{"compound": "Al4In4Te2Se3S3", "space_group": "P3m1, no. 156", "method": "MACE-MPA-0+D3(BJ) (machine-learned potential)", "single-crystal elastic constant C44 [GPa]": 11.75, "highest zone-center phonon frequency of the computed cell [1/cm]": 360.2, "enthalpy of mixing ΔH_mix from the P3m1 end members In8Te2Se3S3 and Al8Te2Se3S3 [meV atom⁻¹]": 22.75, "isotropic Poisson ratio (VRH)": 0.274}
{"compound": "gallium(III) phosphide(110) slab", "system": "thickness t = 5.8 Å", "method": "r2SCAN", "CBM depth below vacuum [eV]": 5.03, "lab value": "electron affinity = 3.74 eV ((110) face, photoemission ionisation energy less the band gap)"}
{"compound": "CdPdO2", "space_group": "Pmna", "system": "(110) surface, 7.0 Å film", "method": "PBE", "surface energy [J/m2]": 0.86}
{"compound": "TiPtSi2", "space_group": "Pmn21", "system": "(100) surface, 8.1 Å film", "method": "PET-MAD-S 1.6 (machine-learned potential)", "surface energy [J/m2]": 1.36}